Computed values

1. InMgLi (P6_3/mmc), wavelength: 800, thickness: 10: PBEsol colour coordinate b* 2, chroma in the L*a*b* color space 2, solar absorption efficiency of a flat surface 21 %, daylight transmittance at a film thickness of 10 nm 24 %, energy width of the hyperbolic regime 0.00 eV, reflectance contrast between polarisations at 800 nm 2 points
2. tetragonal CsAuCl3 perovskite (I4/mmm), gap: HSE06, wavelength: 589, thickness: 30: r²SCAN with independent particles and HSE06's gap, where absorption reaches 1 per μm (remark: by direct transitions alone, 0.03 eV above the indirect gap) absorption onset (α = 1 μm⁻¹) 1.30 eV
3. InY3Br3 (Pm-3m): r²SCAN+rVV10 net spin moment 0.0 Bohr magnetons per atom
4. SnLi2TeO6 (R3), temperature: 300, carriers: electrons, doping: 19: r²SCAN's bands with HSE06's correction to the gap (with spin-orbit coupling) calculated band-gap energy (incl. SOC) 3.83 eV; vs experimental value: SnLi2TeO6 (Pnn2): band gap 4.0 eV
5. Pd5Sr (P6/mmm): r2SCAN mass per unit volume 9.24 g/cm3, E_coh per atom 4.10 eV/atom, DOS at the Fermi level 0.87 per eV per atom; vs experimental value: density 9.266 g/cm³ (Cu5Ca type)
6. SrNaSb (Pnma): r²SCAN+rVV10 hole effective mass in the heaviest direction 1.43 m_0, energy separation between the highest and second-highest valence bands at the VBM k-point 0.00 eV, smallest splitting between the lowest and next conduction bands near the conduction band minimum 0.00 eV, closest approach in energy of the top valence band to the next lower band around the VBM 0.00 eV, mean effective mass m* of the heavier charge carrier 0.68 m_0
7. MgAsSe2I (C2/m): r²SCAN+rVV10, averaged at 300 K average hole effective mass 0.75 m_0
8. Th4SbTe3 (Im-3m): r2SCAN mass per unit volume 10.33 g/cm3, energy above the convex hull of competing phases 25 meV per atom, E_coh per atom 5.32 eV/atom, DOS at the Fermi level 0.50 per eV per atom
9. Pb2CaTeO6 (P2_1/c): r²SCAN+rVV10 calculated E_g 3.4 eV
10. BiAg2Tl3Te4 (C2/m): r²SCAN+rVV10 mass per unit volume 8.28 g/cm3
11. BiSrLiTe (I4/mmm): PBE volume per atom 30 Å³/atom
12. Ca2VN3 (C2/c): r²SCAN+rVV10 net spin moment 0.0 Bohr magnetons per atom
13. tetragonal scheelite bismuth vanadate: HSE06 calculated minimum direct band gap 3.33 eV
14. Mg(SCN)2 (magnesium thiocyanate) (P2_1/c): r2SCAN volume per atom 17 Å³/atom
15. In4Rb2O7 (P-31m): r2SCAN volume per atom 16 Å³/atom
16. NbMgB4 (P6/mmm): r2SCAN phonon-limited resistivity at 300 K along the most conductive direction (r2SCAN) 13.92 μΩ cm, resistivity anisotropy ρ_max/ρ_min (r2SCAN) 1.61, Ziman resistivity ρ_e-ph at T = 77 K (r²SCAN) 0.86 μΩ cm, relative temperature coefficient of the electron-phonon resistivity, d(ln ρ)/dT, at 300 K 0.512 % per K, τ_Drude (300 K, r2SCAN) 10.0 fs, r2SCAN plasma frequency 5.54 eV
17. C14 Mg2Y: PBEsol logarithmic average phonon frequency ω_log 12.0 meV, intrinsic London penetration depth 75 nm, clean-limit coherence length 460 nm, λ × mean-squared phonon energy 109 meV²
18. K4Po3 (P6_3/mmc): HSE06 calculated E_g 1.4 eV
19. Rh3MgSiB (P-62m): r2SCAN mass per unit volume 8.23 g/cm3, energy above the convex hull of competing phases 57 meV per atom, E_coh per atom 5.53 eV/atom, DOS at the Fermi level 0.18 per eV per atom
20. RbBe2F5 (P321): HSE06 calculated E_g 9.4 eV
21. SnSrN2 (I-42d): r²SCAN, averaged at 300 K average hole effective mass 1.00 m_0
22. GaNbZrC (P-6m2): PBEsol bulk resistivity at room temperature 45 μΩ cm
23. SnHgNa2S4 (Pc): r²SCAN+rVV10 volume per atom 27 Å³/atom
24. InPtCa2 (Fm-3m): r²SCAN, from the optical spectrum Drude plasma frequency 6.90 eV
25. Ca2HfTaN4 (R-3m): r2SCAN volume per atom 12 Å³/atom
26. Cu2BiSbSe4 (Pmn2_1): r2SCAN net spin moment 0.0 Bohr magnetons per atom
27. Pd2NiTe6 (P-3m1): r²SCAN+rVV10 maximum directional plasma frequency ω_p,max 4.87 eV, mean plasma frequency ω_p,∥ parallel to the layers 4.87 eV
28. Mg2LaAs2 (P-3m1): PBEsol electrical resistivity due to phonon scattering at 300 K along the least resistive direction 28.80 μΩ cm, ratio of the resistivity along the least conductive direction to that along the most conductive 14.30, phonon-limited electrical resistivity at 77 K from the Ziman formula 7.85 μΩ cm, relative temperature coefficient of the electron-phonon resistivity, d(ln ρ)/dT, at 300 K 0.35 % per K, Drude relaxation time at 300 K 10.2 fs, PBEsol plasma energy 3.39 eV
29. Sc3Dy2S6 (C2/m): r²SCAN, for the best-conducting or the mean polarisation lowest plasmon energy (best-conducting or mean polarization) 2.08 eV
30. Tl2ReNCl4 (P4mm): r2SCAN heat of formation -0.9 eV/atom
31. MgIn2Se4 (magnesium indium selenide) (P2_1/m): r²SCAN+rVV10 heat of formation -0.9 eV/atom
32. Ba2Th3Pd5P5 (P3m1): r2SCAN net spin moment 0.0 Bohr magnetons per atom